{"formula": "BaPbSn2O6", "sg": "P4/mmm", "xc": "PBEsol", "enthalpy of formation [eV per atom]": -1.87}
{"formula": "Hf3O8V", "sg": "P-4m2, no. 115", "xc": "PBE", "enthalpy of formation [eV per atom]": -3.03}
{"formula": "ilmenite-type ZnSnO3", "sg": "R-3", "xc": "SevenNet-l3i5 (machine-learned potential)", "enthalpy of formation [eV per atom]": -1.51}
{"formula": "Li2NbO6Ta", "sg": "Pmm2, no. 25", "xc": "r2SCAN", "enthalpy of formation [eV per atom]": -2.81}
{"formula": "O6Pb2SnZr", "sg": "P4/mmm, no. 123", "xc": "optB86b-vdW", "remark": "doubtful: it includes the strain energy of another functional's geometry", "enthalpy of formation [eV per atom]": -2.17}
{"formula": "CoFePt", "sg": "C2/m, no. 12", "xc": "PBEsol", "enthalpy of formation [eV per atom]": -0.04}
{"formula": "LiSScTe", "sg": "Pmm2, no. 25", "xc": "PBEsol", "enthalpy of formation [eV per atom]": -1.33}
{"formula": "C2MoSi", "sg": "P-4m2, no. 115", "xc": "r2SCAN", "enthalpy of formation [eV per atom]": 0.36}
{"formula": "O6Pb2ScTa", "sg": "C2/m, no. 12", "xc": "r2SCAN", "enthalpy of formation [eV per atom]": -2.63}
{"formula": "Rb3FeF5", "sg": "P4/mbm", "xc": "PBE+U", "enthalpy of formation [eV per atom]": -2.78}
{"formula": "N2ScY", "sg": "P4/mmm, no. 123", "xc": "PET-OMat-S (machine-learned potential)", "enthalpy of formation [eV per atom]": -1.80}
{"formula": "α-cristobalite SiO2", "sg": "P41212", "xc": "rSCAN", "remark": "doubtful: it includes the strain energy of another functional's geometry", "enthalpy of formation [eV per atom]": -2.94, "experimental value": "formation enthalpy -909.5 kJ/mol (α-cristobalite, 298 K)"}
{"formula": "MnFe2Co3Ni6", "sg": "Pmm2", "xc": "PET-OMat-S (machine-learned potential)", "enthalpy of formation [eV per atom]": -0.06}
{"formula": "CoMnNi3Pt3", "sg": "P-4m2, no. 115", "xc": "r2SCAN", "remark": "doubtful: it includes the strain energy of another functional's geometry", "enthalpy of formation [eV per atom]": -0.15}
{"formula": "I2MgO2Si", "sg": "Pmm2, no. 25", "xc": "LDA", "enthalpy of formation [eV per atom]": -2.00}
{"formula": "CoRu2Si6", "sg": "P-3m1, no. 164", "xc": "PET-OMat-S (machine-learned potential)", "enthalpy of formation [eV per atom]": -0.33}
{"formula": "CuFeNbO4", "sg": "P4322, no. 95", "xc": "PBE+U", "enthalpy of formation [eV per atom]": -2.04}
{"formula": "GdPt5", "sg": "P6/mmm", "xc": "PET-OMat-S (machine-learned potential)", "enthalpy of formation [eV per atom]": -0.69}
{"formula": "HfO4V", "sg": "Pc, no. 7", "xc": "PBEsol", "enthalpy of formation [eV per atom]": -2.98}
{"formula": "cubic double perovskite CdO6Sr2W", "sg": "Fm-3m, no. 225", "xc": "PBEsol", "enthalpy of formation [eV per atom]": -2.38}
{"formula": "Pb3S2Se", "sg": "P-3m1, no. 164", "xc": "r2SCAN", "enthalpy of formation [eV per atom]": -0.70}
{"formula": "Ca2O6TiZr", "sg": "P4/mcc, no. 124", "xc": "SevenNet-l3i5 (machine-learned potential)", "enthalpy of formation [eV per atom]": -3.13}
{"formula": "WSnS4", "sg": "P-3m1", "xc": "r2SCAN", "remark": "doubtful: it includes the strain energy of another functional's geometry", "enthalpy of formation [eV per atom]": -0.42}
{"formula": "Al2B4N5P", "sg": "P3m1, no. 156", "xc": "MACE-MPA-0 (machine-learned potential)", "enthalpy of formation [eV per atom]": -0.68}
{"formula": "O4TiV", "sg": "Cmmm, no. 65", "xc": "revTPSS", "remark": "doubtful: it includes the strain energy of another functional's geometry", "enthalpy of formation [eV per atom]": -2.64}
{"formula": "GaN", "sg": "P-6m2", "xc": "LDA", "remark": "doubtful: it relaxed to a cell whose proportions differ from the given one's by over 8%", "enthalpy of formation [eV per atom]": -0.25, "experimental value": "GaN (P63mc): formation enthalpy -0.54 eV/atom"}
{"formula": "Be4O7Te", "sg": "F-43m, no. 216", "xc": "PBE+D3(BJ)", "enthalpy of formation [eV per atom]": -2.17}
{"formula": "cubic BaO3Zr", "sg": "Pm-3m, no. 221", "xc": "PBEsol", "enthalpy of formation [eV per atom]": -3.38, "experimental value": "formation enthalpy -1779.5 kJ/mol (298 K)"}
{"formula": "ordered AlP0.5Sb0.5", "sg": "P4/mmm, no. 123", "xc": "WC", "enthalpy of formation [eV per atom]": -0.03}
{"formula": "Hg2Sn2S3Te", "sg": "Pmmm", "xc": "PBE", "enthalpy of formation [eV per atom]": -0.20}
{"formula": "As4Sn3", "sg": "P63/m, no. 176", "xc": "LAK", "remark": "doubtful: it includes the strain energy of another functional's geometry", "enthalpy of formation [eV per atom]": 0.18}
{"formula": "EuPtSn", "sg": "Pnma, no. 62", "xc": "PBE+U", "enthalpy of formation [eV per atom]": -0.87}